First-principles data

Calculations on orthorhombic InI (Cmcm) with derived from a calculation of masses (PBEsol's bands fitted to HSE06's, with spin-orbit coupling) yield a limited electron m*_DOS (HSE06) of 0.39 mₑ.

With r²SCAN with spin-orbit coupling, we obtain for rhombohedral Li₂BiCuI₆ (R3) a r2SCAN spin splitting at the valence band maximum of 2 meV, an αR (VBM, r2SCAN) of 0.01 eV Å, a r2SCAN spin splitting at the conduction band minimum of 20 meV, a CBM Rashba splitting parameter calculated with r²SCAN of 0.25 eV Å and a fraction of the CBM spin texture along a single axis (r2SCAN) of 45 %.

With PBEsol, quasi-harmonic to first order, we obtain for trigonal Cu₆P₂S (P3̄m1) an average linear thermal expansion coefficient at 300 K (PBEsol) of 20.4 ppm/K, a thermodynamic Gruneisen parameter γth from PBEsol at T = 300 K of 2.61 and an αV BT (300 K, PBEsol) of 7.54 MPa/K.

With r²SCAN+rVV10, we obtain for tetragonal BiOI (I4/mmm) a ΔEf of -1.1 eV/atom.

With r²SCAN+rVV10, we obtain for orthorhombic NaCu₄As (Cmcm) a density of 6.51 g/cm^3, an E_hull (compound itself excluded from the hull) of 33 meV atom⁻¹, an E_coh of 3.59 eV/atom and a DOS at the Fermi level of 0.29 per eV per atom.

Calculations on tetragonal Li₆PbSi (P4/mmm) with r²SCAN yield a pressure coefficient of the highest zone-center phonon frequency of 13.09 cm⁻¹ per GPa, a Grüneisen parameter γ of the highest Γ-point mode of 0.99, a pressure slope dν/dP of the highest-wavenumber Raman band of 13.62 cm⁻¹ per GPa, a lowest mode Grüneisen parameter among Γ-point phonons above 50 cm⁻¹ of 0.99 and a B (hydrostatic compression) of 32 GPa.

Calculations on tetragonal K₄Ba₂Bi₂O (I4/mmm) with r²SCAN+rVV10 yield a static εr of 45.

With r²SCAN, of the electrons alone, we obtain for trigonal KAg₃S₂ (P3̄m1) a refractive index n of 2.193 and a Δn of 0.298.

With an optimally tuned hybrid (PBE-based, with a spin-orbit correction), we obtain for orthorhombic CdTeO₃ (Pnma) a calculated optimally tuned hybrid-functional separation between the lowest direct gap and the fundamental gap of 0.20 eV.

Calculations on orthorhombic NaBO₂ (Pnma) with HSE06 yield a calculated minimum direct band gap of 6.05 eV.

Experiment gives Ag2BaSiSe4 (tetragonal, I-42m) a band gap of 1.83 eV. With r²SCAN, we obtain for orthorhombic Ag₂BaSiSe₄ (I222) a calculated Eg of 0.8 eV.

With HSE06, we obtain for Zn2BeTe3 (Imm2) a calculated Eg of 2.8 eV.

Calculations on Rb2GaBrF4 (P4/mmm) with r²SCAN+rVV10 yield a net magnetization of 0.0 μB per atom.

With r²SCAN with independent particles and HSE06's gap, where absorption reaches 1 per μm, we obtain for orthorhombic InSiP₂N₅ (P2₁2₁2₁) (remark: by direct transitions alone, 0.26 eV above the indirect gap) a threshold energy hν for an absorption coefficient of 1 per micron of 3.09 eV.

Calculations on orthorhombic NbI₂Cl₃ (C222₁) with r²SCAN+rVV10, at 0 K, by one route yield a spontaneous polarization of 0.0 μC/cm².

With r²SCAN, we obtain for rhombohedral Lu₂TeS₂ (R3̄m) a high-frequency relative permittivity of 5.95, a frequency of the lowest-lying optical mode of 47 cm-1 and a maximum phonon frequency ω_max of 312 cm-1.

With HSE06, we obtain for ZrB2O4F2 (Fmm2) a calculated minimum direct band gap of 6.33 eV and a density of 3.23 g/cm^3.

Calculations on orthorhombic CsGe₂SiP₃ (Pmc2₁) with r²SCAN+rVV10 yield a lowest zone-center optical phonon frequency of 24 cm-1 and a highest zone-centre phonon wavenumber with the longitudinal-optical (LO) correction of 514 cm-1.

Experimentally, TiNi (P21/m) has a volume of 13.70 Å³/atom (diffraction). Calculations on base-centered orthorhombic (BCO) TiNi with r²SCAN yield a cell volume per atom of 14 A^3/atom.

With r²SCAN+rVV10, we obtain for orthorhombic NaSrPO₄ (Pnma) a cell volume per atom of 14 A^3/atom.

Measurements on K2ZnO2 (orthorhombic, Ibam) find a density of 3.36 g/cm³. With r²SCAN, we obtain for K2ZnO2 (I4/mmm) a density of 2.92 g/cm^3, an E_hull (compound itself excluded from the hull) of 33 meV atom⁻¹ and an E_coh of 3.22 eV/atom.

Calculations on PbHgF6 (R-3) with r²SCAN+rVV10 yield a density of 7.09 g/cm^3, an E_hull (compound itself excluded from the hull) of 9 meV atom⁻¹ and an E_coh of 3.07 eV/atom.

With r²SCAN, we obtain for cubic Ra₂AgBi (Fm3̄m) a cell volume per atom of 40 A^3/atom.

With r²SCAN+rVV10, we obtain for LiSrBi (Pnma) a static εr of 18.